DFT results

Crystal; Space group; System; measured; Functional; Cell volume per atom [A^3/atom]
chalcopyrite copper gallium sulfide; I-42d, tetragonal; -; volume 18.72 Å³/atom (diffraction); PET-MAD-S 1.6 (machine-learned potential); 18.6
NaCl-type mercury sulfide; -; -; HgS (F-43m): volume 25.05 Å³/atom (diffraction); PBE; 21.7
Ga4S3Te3; C2/m; at 3 GPa; -; r2SCAN+D3(BJ); 22.0
Ni3Co2Fe5; P2/m, monoclinic; -2% uniaxial strain along [010]; -; MEAM (force field); 11.4
In2AgNiPd; P3m1, trigonal; +0.75% biaxial strain in the (0001) plane; -; PBEsol; 17.9
Zn4Se2TeS; Fmm2, orthorhombic; -; -; SevenNet-0 (machine-learned potential); 24.2
NiCoHf3Si3; Amm2, orthorhombic; -1.6% biaxial strain in the (001) plane; -; SevenNet-0 (machine-learned potential); 15.1
La3BePS4; P-43m, cubic; +2% biaxial strain in the (001) plane; -; PBEsol; 25.3